| Crystal | Space group | Case | Method | Remark | Result | expt. |
|---|---|---|---|---|---|---|
| PtRhCo2 | R-3m | - | RPBE | - | density of states within about 0.2 eV of the Fermi level 1.187 states/eV per atom; mean Fermi velocity 3.402 10⁵ m/s; spin polarisation near the Fermi level -52.29 %; largest spin moment on one atom 1.892 μB | - |
| WSiC2 | P63mc | -2% biaxial strain in the (0001) plane | DFT (PBE) | - | density of states within about 0.2 eV of the Fermi level 0.418 states/eV per atom; energy relative to the unstrained cell 15.30 meV/atom; mean in-plane stress, positive in tension -10.56 GPa | - |
| CuSn2ZnO4 (copper tin zinc oxide) | P4mm | at 6 GPa | r2SCAN+rVV10 | - | density of states within about 0.2 eV of the Fermi level 0.200 states/eV per atom | - |
| K2RuMoO6 (potassium ruthenium molybdenum oxide) | P4/mmm | - | DFT (PBE) | - | density of states within about 0.2 eV of the Fermi level 0.348 states/eV per atom; shear modulus (Hill average) 106.4 GPa; Young's modulus (Hill average) 264.3 GPa; elastic constant C11 347.5 GPa; elastic constant C12 108.7 GPa; elastic constant C13 72.12 GPa | - |
| PtCoSi4 (platinum cobalt silicide) | R-3m | - | RPBE | - | density of states within about 0.2 eV of the Fermi level 0.187 states/eV per atom | - |
| B1 lanthanum monophosphide | - | - | DFT (PBE) | doubtful | density of states within about 0.2 eV of the Fermi level 0.081 states/eV per atom | - |
| TiTaWSi6 | P2 | +3% uniaxial strain along [001], other dimensions held | SCAN | - | density of states within about 0.2 eV of the Fermi level 0.333 states/eV per atom | - |
| ScTa intermetallic | P-3m1 | - | PBE+D3(BJ)-ATM+SOC | - | density of states within about 0.2 eV of the Fermi level 1.197 states/eV per atom; mean Fermi velocity 2.052 10⁵ m/s | - |
| Hf2W3N5 (hafnium tungsten nitride) | R-3m | on the lattice of Hf2Nb3N5 | DFT (PBEsol) | doubtful | density of states within about 0.2 eV of the Fermi level 0.453 states/eV per atom | - |
| YScPb intermetallic | I4/mmm | -1.5% biaxial strain in the (001) plane | r2SCAN meta-GGA | - | density of states within about 0.2 eV of the Fermi level 1.182 states/eV per atom; energy relative to the unstrained cell 5.553 meV/atom; mean in-plane stress, positive in tension -2.260 GPa | - |
| zinc germanium dinitride | P-6m2 | at 4 GPa | r2SCAN+D3(BJ) | - | density of states within about 0.2 eV of the Fermi level 0.307 states/eV per atom | - |
| dihafnium sulfide | P6_3/mmc | - | DFT (PBE) | - | density of states within about 0.2 eV of the Fermi level 0.406 states/eV per atom | - |
| 1T-titanium(IV) selenide | - | at 3 GPa | DFT-LDA | - | density of states within about 0.2 eV of the Fermi level 0.341 states/eV per atom; mean Fermi velocity 4.081 10⁵ m/s | - |
| YCu intermetallic | Pm-3m | - | DFT (PBEsol) | - | density of states within about 0.2 eV of the Fermi level 0.583 states/eV per atom; mean Fermi velocity 5.811 10⁵ m/s; shear modulus (Hill average) 38.53 GPa; Young's modulus (Hill average) 99.09 GPa; elastic constant C11 125.9 GPa; elastic constant C12 52.70 GPa | C11 = 113.4 GPa (300 K, experiment quoted from Morris et al. 2004), C12 = 48.4 GPa (300 K, experiment quoted from Morris et al. 2004) |
| Pb2CdSeTe2 | I4mm | +3% biaxial strain in the (001) plane | r2SCAN meta-GGA | doubtful | density of states within about 0.2 eV of the Fermi level 0.028 states/eV per atom | - |
| GeSi | P6_3/mmc | - | WC | - | density of states within about 0.2 eV of the Fermi level 0.367 states/eV per atom; mean Fermi velocity 11.02 10⁵ m/s | - |
| niobium(IV) sulfide | - | freestanding sheet, on the lattice of NbSe2 | revPBE | - | density of states within about 0.2 eV of the Fermi level 1.039 states/eV per atom | - |
| TaHfC2 | P4/mmm | at 5 GPa | LAK | - | density of states within about 0.2 eV of the Fermi level 0.230 states/eV per atom; mean Fermi velocity 9.151 10⁵ m/s | - |
| La3Si2 (lanthanum silicide) | P4/mbm | at 4 GPa | RPBE | - | density of states within about 0.2 eV of the Fermi level 1.114 states/eV per atom | - |
| LuRuB | P-62m | +2% biaxial strain in the (0001) plane | r2SCAN meta-GGA | doubtful | density of states within about 0.2 eV of the Fermi level 0.753 states/eV per atom | - |
| Ir4AlGa3 intermetallic | Im-3m | - | DFT (PBEsol) | doubtful | density of states within about 0.2 eV of the Fermi level 0.337 states/eV per atom | - |
| TaWSe4 (tantalum tungsten selenide) | P-6m2 | - | r2SCAN meta-GGA | - | density of states within about 0.2 eV of the Fermi level 0.423 states/eV per atom | - |
| CN4Nb3V2 | Immm | - | WC | - | density of states within about 0.2 eV of the Fermi level 0.498 states/eV per atom | - |
| B2 CoFe | - | - | r2SCAN meta-GGA | - | density of states within about 0.2 eV of the Fermi level 0.363 states/eV per atom; spin polarisation near the Fermi level -23.84 %; largest spin moment on one atom 3.044 μB | ordered moment = 2.8 μB (for Fe, ordered alloy, approximate, neutron diffraction and magnetization) |
| Ti2TaVSi4 (titanium tantalum vanadium silicide) | Pmmm | +1.5% uniaxial strain along [010] | DFT (PBEsol) | - | density of states within about 0.2 eV of the Fermi level 0.529 states/eV per atom; energy relative to the unstrained cell 1.488 meV/atom; uniaxial stress, positive in tension 2.062 GPa | - |
| TaMo intermetallic | Cmmm | - | DFT (PBE) | - | density of states within about 0.2 eV of the Fermi level 0.733 states/eV per atom; mean Fermi velocity 6.397 10⁵ m/s | - |
| rock-salt HfN | Fm-3m | - | DFT-LDA | - | density of states within about 0.2 eV of the Fermi level 0.294 states/eV per atom; mean Fermi velocity 11.21 10⁵ m/s | - |
| NbVP2 (niobium vanadium phosphide) | Imm2 | -4.5% biaxial strain in the (001) plane, other dimensions held | revTPSS | - | density of states within about 0.2 eV of the Fermi level 0.244 states/eV per atom; mean Fermi velocity 3.003 10⁵ m/s | - |
| Ag2CuSn intermetallic | P3m1 | - | DFT (PBEsol) | - | density of states within about 0.2 eV of the Fermi level 0.345 states/eV per atom | - |
| Ru7Co | P4/mmm | +1.6% uniaxial strain along [001], other dimensions held | DFT (PBEsol) | - | density of states within about 0.2 eV of the Fermi level 1.145 states/eV per atom; energy relative to the unstrained cell 5.112 meV/atom; uniaxial stress, positive in tension 8.064 GPa | - |
| BaSrCd4Si4 (barium strontium cadmium silicide) | Cm | - | PBE+D3 | doubtful | density of states within about 0.2 eV of the Fermi level 0.303 states/eV per atom | - |
| TiTaCSi | R3m | - | AM05 | - | density of states within about 0.2 eV of the Fermi level 0.593 states/eV per atom; mean Fermi velocity 4.366 10⁵ m/s | - |